Calculated properties

According to PBE, hexagonal lithium chloride in P6₃mc has a density of 1.674 g/cm³, a mean distance to the nearest neighbour of 2.389 Å, a lattice constant a of 3.930 Å, a lattice constant c of 6.288 Å and a shortest distance from Li to another atom of 2.389 Å. As measured, LiCl (Fm-3m) has a density of 2.07 g/cm³ (theoretical density). As measured, LiCl (P63mc) has a = 3.852, c = 6.118 Å (film, 223 K, powder X-ray diffraction).